Calculations on HgCu2GeTe2Se2 (C2) with HSE06 yield a calculated least direct gap of 0.42 eV and a calculated band gap with spin-orbit coupling of 0.30 eV. With HSE06, we obtain for CaNaP (F-43m) a calculated least direct gap of 2.77 eV. Calculations on tetragonal MoBaO4 with PBE0 yield a calculated least direct gap of 6.50 eV and a density of 4.89 g/cm³. Experiment gives MoBaO4 (I41/a) an optical gap of 4.43 eV (at an unstated temperature, by optical absorption, on a single crystal) and a density of 4.975 g/cm³ (298 K). With r2SCAN+U, we obtain for NiGeO2 (P2_1) a calculated least direct gap of 2.32 eV. With HSE06, we obtain for Ga2SrSe4 (Cccm) a calculated least direct gap of 2.90 eV and a calculated band gap with spin-orbit coupling of 2.76 eV. Calculations on Al2Cu2Te3Se (C2) with HSE06 yield a calculated least direct gap of 2.05 eV. Calculations on Na6MgCl8 (Fm-3m) with HSE06 yield a calculated least direct gap of 6.66 eV. With HSE06, we obtain for LaAs2 (P2_1/c) a calculated least direct gap of 1.23 eV, a density of 6.37 g/cm³ and an energy above competing phases of -14 meV/atom. As measured, LaAs2 (high-temperature LaAs2 type (above 750 C), C2/c) has a density of 6.389 g/cm³ (B2/b setting, gamma = 135.16 deg, X-ray diffraction). Calculations on Ag3NbTe4 (P-43m) with HSE06 yield a calculated least direct gap of 2.02 eV and a calculated band gap with spin-orbit coupling of 1.52 eV. With r2SCAN, we obtain for perovskite GaGdO3 a calculated least direct gap of 4.71 eV. With HSE06, we obtain for In2MgCl4 (Pbam) a calculated least direct gap of 2.22 eV. Calculations on Sr9Cu2Zn4O14 (C2/m) with HSE06 yield a calculated least direct gap of 3.67 eV, a density of 5.19 g/cm³ and an energy above competing phases of -12 meV/atom. With r2SCAN+U, we obtain for V3InO9 (C2/c) a calculated least direct gap of 3.13 eV. With HSE06, we obtain for Ca3PCl3 (Pm-3m) a calculated least direct gap of 2.78 eV. With HSE06, we obtain for Pt3Cs2Se4 (Fmmm) a calculated least direct gap of 2.44 eV, a density of 7.04 g/cm³ and an energy above competing phases of -50 meV/atom. Calculations on NaGe2N3 (Cmc2_1) with HSE06 yield a calculated least direct gap of 4.13 eV.